Computed values

epsilon-FeSi in P213, #198, +1% biaxial strain in the (111) plane
functional: WC
remark: doubtful: the gap is so narrow that the bands may be crossed or inverted
computed min. direct gap: 0.158 eV
observed: unstrained FeSi (P213): smallest direct gap 0.08 eV (single crystal, 4.2 K, infrared reflectivity and THz spectroscopy)

Na3As-type Li3P, +0.5% biaxial strain in the (11-20) plane
functional: GW (G0W0 from PBE)
computed min. direct gap: 2.952 eV